Simulation summary

Within HSE06@PBE, the lead oxide PbO (Cmc2_1, No. 36) (at the lattice parameters of SnO) is found to have a theoretical E_gap of 2.41 eV. In experiments on unstrained PbO (phase not stated), the band gap is 2.8 eV.
Within DFT (LDA), rock salt ZnTe (remark: without LO-TO splitting) is found to have a highest Γ-point phonon frequency of 102 1/cm. When ZnTe (zinc blende, F-43m) is measured, the highest zone-centre phonon is 177 cm⁻¹ (single crystal, 300 K, off-resonance Raman).
Within MS2, the magnesium yttrium telluride MgY2Te4 (P-6m2, No. 187) is found to have an electron band mass of 1.01 m₀.
Within SCAN, TiAuPdSn (F-43m) (at 15 GPa) is found to have an average DOS within approximately ±0.2 eV of the Fermi level of 0.442 states/eV per atom.
kochkarite (PbBi4Te7) (uniaxial [11-20] strain of +2.4%, laterally clamped) was studied in PBE+D3(BJ) (remark: doubtful: the gap is so narrow that the bands may be inverted), where its harmonic average of the effective mass of holes over crystal directions equals 0.089 m₀.
MnFe2Ni3 (Pmmm) (-1.2% biaxial strain in the (100) plane) was studied in DFT (PBEsol), where its volume per atom equals 10.5 Å3/atom.
GeSi5C6 (P31m, No. 157) ((10-10)-plane biaxial strain: +1%) was studied in GFN1-xTB (tight binding), where its harmonic average of the effective mass of holes over crystal directions equals 0.983 m₀, its energy relative to the unstrained structure equals 3.138 meV atom⁻¹ and its mean in-plane stress (negative in compression) equals 4.346 GPa.
Within DFT (r2SCAN), the hafnium tin oxide HfSnO4 (Cmmm, No. 65) is found to have an ε_∞ (isotropic average) of 4.246.
HgSiBi2 (P3m1, No. 156) (at the lattice parameters of CdSiBi2) was studied in DFT (PBEsol), where its theoretical E_gap equals 0.00 eV.
ordered Ta0.5Nb0.5Se4 (P422, No. 89) was studied in DFT (PBE), where its average DOS within approximately ±0.2 eV of the Fermi level equals 0.259 states/eV per atom.
hexagonal Ni2In was studied in DFT (PBE), where its volume per atom equals 14.2 Å3/atom. When Ni2In (P63/mmc) is measured, the volume is 12.97 Å³/atom (diffraction).
Within PET-OMat-S (machine-learned potential), ordered Sn0.5Ge0.5 (P6_3/mmc, No. 194) (pressurized to 4 GPa) is found to have an enthalpy difference with respect to the I-4m2 structure of 57.48 meV atom⁻¹.
Within DFT (PBEsol), GaAlPAs (Pmm2) (+1% biaxial strain in the (001) plane) is found to have a volume per atom of 21.7 Å3/atom.
Within GFN1-xTB (tight binding), the tantalum molybdenum sulfide TaMo3S8 (Imm2, No. 44) ((010)-plane biaxial strain: +4.5%) (remark: doubtful: it relaxed to a cell whose proportions differ from the given one's by over 8%) is found to have an average DOS within approximately ±0.4 eV of the Fermi level of 0.401 states/eV per atom, an energy relative to the unstrained structure of 39.65 meV atom⁻¹ and a mean in-plane stress (negative in compression) of 7.327 GPa.
Within LDA (VWN), the Li-Ag compound LiAg3 (P6_3/mmc, No. 194) ((0001)-plane biaxial strain: +2%) (remark: doubtful: it includes the strain energy of another functional's geometry) is found to have an energy relative to the unstrained structure of 13.27 meV atom⁻¹.
Within DFT (PBEsol), ordered In0.5Ga0.5N (P3m1, No. 156) is found to have a volume per atom of 13.4 Å3/atom.
Within HSE06@PBE, Mg2GeSiO6 (R3) is found to have a theoretical E_gap of 6.69 eV.
Within GFN1-xTB (tight binding), SnSi5Ge6 (C2, No. 5) (uniaxial [010] strain of +3%, laterally clamped) is found to have a harmonic average of the effective mass of holes over crystal directions of 0.155 m₀, an energy relative to the unstrained structure of 7.190 meV atom⁻¹ and a uniaxial stress σ (positive in tension) of 3.179 GPa.
the lutetium niobium oxide LuNbO4 (Cmmm, No. 65) was studied in DFT (PBE), where its polycrystalline shear wave velocity equals 3.452 km/s and its Debye temperature from elastic constants equals 486.6 K.
Within DFT (PBE), the Co-Cu-Al compound Co2CuAl2 (I4/mmm, No. 139) is found to have a net magnetic moment μ of 0.49 μB/atom.
Within DFT (PBEsol), In3Al2NP4 (Cm, No. 8) (at the lattice parameters of Ga3Al2NP4) is found to have a mean distance to the closest neighbouring atom of 2.214 Å and a ⟨d_NN⟩ (In site, 4-fold coordination) of 2.339 Å.
Within LAK, CoNi3W8 (Pm-3m) is found to have a net magnetic moment μ of 0.31 μB/atom.
the gallium antimonide GaSb was studied in DFT (LDA) (remark: doubtful: the gap is so narrow that the bands may be crossed or inverted), where its theoretical minimum vertical band gap equals 0.126 eV. As measured, it has a band gap of 0.72 eV (sphalerite, at Γ).
Within DFT (r2SCAN), the sodium scandium fluoride Na3ScF6 (Fm-3m, No. 225) (at the lattice parameters of Na3AlF6) (remark: doubtful: a control may not isolate what it is meant to, or may not be quite as described) is found to have a harmonic average of the effective mass of holes over crystal directions of 3.032 m₀.